Compound  Symmetry  Case  measured  Functional  Remark  Result
Nb2Se5  C2/c  -  -  PBEsol  -  unit cell dimension a 15.47 angstrom; length of lattice vector b 6.481 angstrom; c-axis lattice parameter 6.579 angstrom; ρ 6.006 g/cc; average nearest-neighbor distance 2.465 angstrom; cell angle beta (conventional cell) 103.2 degrees
Hf2ZrTiN4  Pmm2  -  -  LAK  -  density of electronic states g(E) within roughly 0.2 eV on either side of the Fermi level 0.336 states/eV per atom
rhombohedral LaGaO3  R-3c  -  volume 11.91 Å³/atom (diffraction)  r2SCAN+D3(BJ)  -  V/N 11.7 Å³ per atom
ordered Sr0.5Ca0.5Br2  Cmmm  on the lattice of SrCaCl4  -  r2SCAN  -  average nearest-neighbor distance 2.767 angstrom; mean distance d_avg of the 3 nearest atoms from the Br site 2.826 angstrom
YAl2Ga2N5  R3m  -  -  r2SCAN  -  frequency of the lowest Γ-point optical mode (negative values denote imaginary frequencies) 25.28 cm^-1; relative permittivity ε_r (electronic contribution, averaged over directions) 5.583; orientationally averaged refractive index in the long-wavelength limit 2.363; birefringence (n_e − n_o) -0.134
ordered Hf0.5Ti0.5S0.25Se1.75  P3m1  -  -  HSE06+D3(BJ)  -  computed E_gap 0.25 eV
GaSb3As4  P-3m1  -  -  HSE06  without LO-TO splitting  maximum zone-center phonon frequency (no LO-TO splitting) 194 cm^-1
PdSn2  Fm-3m  -  -  PBEsol  without LO-TO splitting  maximum zone-center phonon frequency (no LO-TO splitting) 142 cm^-1
Sr2TlIO6  R3  -  -  MACE-MPA-0 (machine-learned potential)  -  V/N 17.9 Å³ per atom
KNaTeBr6  P312  +0.5% uniaxial strain along [11-20]  -  r2SCAN  -  c-axis lattice parameter 7.007 angstrom; ρ 3.370 g/cc; average nearest-neighbor distance 2.816 angstrom; minimum distance from Br to its nearest neighbors 2.728 angstrom; distance from bromine to the furthest atom in its first coordination sphere 3.310 angstrom; average Poisson strain -0.207 %
BaSrMgAs2  Cmc21  -  -  PBEsol  doubtful  relative permittivity ε_r (electronic contribution, averaged over directions) 9.293; orientationally averaged refractive index in the long-wavelength limit 3.049
TiPt2Cu  I4/mmm  -  -  rSCAN  -  density of electronic states g(E) within roughly 0.2 eV on either side of the Fermi level 0.425 states/eV per atom; mean magnitude of the group velocity on the Fermi surface 5.024 10⁵ m/s
ordered Cd0.6Hg0.4S0.8Se0.2  R3m  -  -  MACE-MPA-0 (machine-learned potential)  -  elastic constant C44 12.08 GPa; isotropic Poisson ratio (VRH) 0.362; v_L (polycrystal) 3.392 km/s; isotropic aggregate V_S 1.577 km/s; θ_D^el 175.3 K
TiS2  Pca21  -  TiS2 (C2/m): volume 39.12 Å³/atom (diffraction)  PBEsol  -  V/N 16.7 Å³ per atom
ScIn2AlN4  R-3m  -  -  r2SCAN  -  electron band mass 0.56 m₀
Si  Ia-3  +2.4% uniaxial strain along [111]  unstrained Si (Ia-3): volume 18.26 Å³/atom (diffraction)  GFN1-xTB (tight binding)  -  V/N 20.4 Å³ per atom